Calculated properties

At the PBE+D3 level, ordered Mg0.25Cd0.75Te in P3m1 (uniaxial ε_[11-20] = +3%, ε⊥ = 0) shows a calculated direct gap Eg,dir of 1.049 eV.
According to DFT (PBE), a sheet of Hf3Se5Te (+2.4% biaxial strain in its plane) has a calculated direct gap Eg,dir of 0.607 eV.
According to PBE0@PBE, Hf3ZrO8 in P-42m has a calculated direct gap Eg,dir of 7.213 eV.
At the GW (G₀W₀@PBEsol) level, MgAgAs-type TiPtGe (-0.8% isotropic strain within the (001) plane) shows a calculated direct gap Eg,dir of 2.220 eV.
At the GLLB-SC level, GeCN2O in P21 shows a calculated direct gap Eg,dir of 6.093 eV.
At the HSE06@PBE level, Ga6InAlN8 in P-42m (+1% isotropic strain within the (001) plane) shows a calculated direct gap Eg,dir of 2.733 eV.
According to HSE06@PBE, ordered Cd0.5Zn0.5S in P-4m2 (-1.5% strain applied along the [100] axis) has a calculated direct gap Eg,dir of 2.301 eV.
At the HSE06 hybrid DFT level, TiO2 in Fm-3m (on the lattice of HfO2) shows a calculated direct gap Eg,dir of 2.948 eV. Experimentally, unstrained TiO2 (anatase, I41/amd) has a smallest direct gap of 3.98 eV (experiment quoted from earlier work).
At the B3LYP level, ordered MoS1.5Te0.5 in P3m1 shows a calculated direct gap Eg,dir of 1.766 eV.
At the HSE06 hybrid DFT level, cuprite dicopper oxide (+4.5% strain applied along the [110] axis) shows a calculated direct gap Eg,dir of 1.990 eV. Experiment gives unstrained Cu2O (Pn-3m) a band gap of 2.2 eV (direct).
At the PBE+D3(BJ) level, h-magnesia in P63/mmc shows a calculated direct gap Eg,dir of 3.454 eV. As measured, MgO (rock salt, Fm-3m) has a band gap of 7.7 eV.
According to GLLB-SC, ZrSiO4 in Cmmm has a calculated direct gap Eg,dir of 4.008 eV.